Calculated properties

According to r²SCAN+rVV10, HfSnS4 (hafnium tin sulfide) (space group P-4m2) (under 1.5 GPa) has a calculated band gap of 0.00 eV.
According to PBE+D3(BJ), Mo2W2S7Se (space group Pm) has a volume of 17.7 Å³ per atom.
According to GGA-PBE, Ti (space group Im-3m) has a density of states within about 0.2 eV of the Fermi level of 2.309 states/eV per atom and a mean Fermi velocity of 2.937 10⁵ m/s.
According to GGA-PBE, a sheet of AgF2 has a density of states within about 0.4 eV of the Fermi level of 0.635 states/eV per atom.
At the GGA-PBE level, Pd4GeSi3 (space group Pm) (-1% uniaxial strain along [100]) shows a longest distance from Ge to its first shell of neighbours of 2.839 Å and a mean transverse strain of 0.369 %.
According to GGA-PBEsol, C15 CaAl2 (space group Fd-3m) (at 1 GPa) has a volume of 20.6 Å³ per atom. As measured, CaAl2 (Fd-3m) at ambient pressure has a volume of 21.49 Å³/atom (diffraction).
According to r²SCAN, InSe (indium selenide) (space group I4/mcm) (-1% [001] uniaxial strain) has a volume of 28.2 Å³ per atom.
According to GGA-PBE, intermetallic Hf6Co7Zn16 (space group Fm-3m) has a volume of 14.6 Å³ per atom.
At the GGA-PBEsol level, Y3TaO7 (yttrium tantalum oxide) (space group Cmcm) (under 4 GPa) shows a lattice constant a of 7.290 Å, a lattice constant b of 10.36 Å, a lattice constant c of 7.393 Å, a density of 6.658 g/cm³, a mean distance to the nearest neighbour of 2.075 Å and a shortest distance from O to its first shell of neighbours of 1.965 Å.
At the r²SCAN level, MgCdGa2Al2O8 (space group Imm2) (+2% uniaxial strain along [100]) shows a volume of 10.6 Å³ per atom.
According to HSE06@PBE, Hf2GeSiO8 (space group I-4) ((110) plane strained biaxially by +3%, remaining dimensions unchanged) has a calculated band gap of 5.93 eV.
According to PET-MAD-S 1.6 (machine-learned potential), ordered Sn0.5Ge0.25Si0.25 (space group R3m) (+2.4% [11-20] uniaxial strain) has an energy relative to the unstrained cell of 2.622 meV/atom and a uniaxial stress, positive in tension of 1.296 GPa.
According to HSE, a nanosheet of ordered SnS0.5Se1.5 (fixed W2SSe3 cell) (remark: doubtful: this k-mesh is coarse for a metal) has a work function of 5.63 eV.
At the r²SCAN level, Ti6AlSiC4 (space group P-6m2) (remark: doubtful: the average over energy may be far from the value at the Fermi level itself, and can even change the other way) shows a density of states within about 0.4 eV of the Fermi level of 0.301 states/eV per atom.
According to PBE+U, Cs2RbNiF6 (space group C2/m) has a formation energy of -2.65 eV per atom.
At the GGA-PBEsol level, TiOsP (titanium osmium phosphide) (space group P-62m) (-3% equibiaxial strain in (10-10)) shows a volume of 13.2 Å³ per atom.
At the r²SCAN level, NaY2FeO6 (sodium yttrium iron oxide) (space group R-3) (+1.5% [0001] uniaxial strain) shows a hole mass (harmonic mean over directions) of 3.620 m_e, a largest spin moment on one atom of 2.606 μB, an energy relative to the unstrained cell of 1.133 meV/atom and a uniaxial stress, positive in tension of 2.349 GPa.
At the r²SCAN+D3(BJ) level, ice XI (H2O) shows a density of 1.053 g/cm³, a mean distance to the nearest neighbour of 0.996 Å, a lattice constant a of 4.311 Å, a lattice constant b of 7.543 Å, a lattice constant c of 6.987 Å and a shortest distance from H to another atom of 0.996 Å. When it is measured, the density is 0.92 g/cm³ (ice XI (orthorhombic)) and a = 4.502, b = 7.798, c = 7.328 Å (diffraction, on the paper's own axes).
At the r²SCAN+rVV10 level, CdHgSe2 (space group P-4m2) shows a volume of 28.9 Å³ per atom.
At the DFT-LDA level, PbSnSi2Ge4 (space group I-4) (+2% equibiaxial strain in (001)) shows an energy relative to the unstrained cell of 6.911 meV/atom and a mean in-plane stress, positive in tension of 2.200 GPa.
At the GGA-PBE level, TiTaSi2 (titanium tantalum silicide) (space group R-3m) (-1% equibiaxial strain in (0001)) shows a density of states within about 0.2 eV of the Fermi level of 0.610 states/eV per atom, a mean Fermi velocity of 4.000 10⁵ m/s, an energy relative to the unstrained cell of 1.233 meV/atom and a mean in-plane stress, positive in tension of -1.134 GPa.
According to GGA-PBEsol, CuGaO2 (copper gallium oxide) (space group R3m) (+0.75% [11-20] uniaxial strain) has a mean transverse strain of -0.334 %.
According to GGA-PBEsol, HfGeTi2O8 (space group P2) has a formation energy of -2.90 eV per atom.
At the PW91 level, BaCaRu2O6 (barium calcium ruthenium oxide) (space group Imm2) (fixed BaSrRu2O6 cell) shows a calculated band gap of 0.00 eV.